rhombohedral B₅AlN₄P₂ (R3), under biaxial strain of -1% in the (0001) plane by GFN1-xTB (tight binding) → cell volume per atom 9.1 Å^3/atom
tetragonal ScPb₂TaO₆ (P4/mbm), -1% [100] uniaxial strain by DFT-r2SCAN → cell volume per atom 13.4 Å^3/atom
orthorhombic ScInGa₂S₆ (Imm2) by DFT-r2SCAN → formation enthalpy -1.03 eV atom⁻¹
rhombohedral Ga₄AlN₂As₃ (R3m), external pressure of 10 GPa by DFT-r2SCAN → relative volume change -8.343 %
hexagonal WSi2 (P6222), +2% uniaxial strain along [0001] by DFT-HSE06 → computed band gap 0.58 eV [measured: WSi2 (hexagonal, P6222): band gap 0.4 eV (film, thermal gap from intrinsic region above 800 K, metastable phase, sheet resistivity vs temperature)]
tetragonal IrRh₆In (P4/mmm), +3% [001] uniaxial strain by DFT-PBEsol → cell volume per atom 14.4 Å^3/atom
tetragonal MnPt₇ (I4/mmm) by MACE-MPA-0 (machine-learned potential) → cell volume per atom 15.4 Å^3/atom
tetragonal Ta₂MoSi₂ (P4/mbm) by PET-OMat-S (machine-learned potential) → formation enthalpy -0.49 eV atom⁻¹
cubic MgAuSb (F-43m) by WC → average DOS within approximately ±0.2 eV of the Fermi level 0.184 states/eV per atom, mean carrier speed at the Fermi energy 7.105 10⁵ m/s
tetragonal InSb (P4₂/mnm) by r2SCAN+rVV10 → cell volume per atom 36.7 Å^3/atom [measured: InSb (F-43m): volume 33.98 Å³/atom (diffraction)]
Ta2CrGe3C6 (P3m1) by SCAN → average DOS within approximately ±0.4 eV of the Fermi level 0.258 states/eV per atom, electron spin polarization in an energy window around EF 0.81 %, maximum local spin moment 2.411 μB
tetragonal ZrPd₆Bi (P4/mmm) by DFT-r2SCAN → cell volume per atom 16.6 Å^3/atom
rhombohedral ordered Mg₀.₅Hg₀.₅BeTe₂ (R3m) by MACE-MPA-0+D3(BJ) (machine-learned potential) → cell volume per atom 27.6 Å^3/atom
triclinic C₁₆H₄₈Ge₄Ga₂P₂ (P-1) by GW (G₀W₀@PBE) → computed lowest direct bandgap 5.944 eV
tetragonal Co₂Pt₄AuCu (P4mm) by PET-OMat-S (machine-learned potential) → formation enthalpy -0.07 eV atom⁻¹
cubic TaMoNiAl (F-43m) by DFT-HSE06 → computed band gap 0.00 eV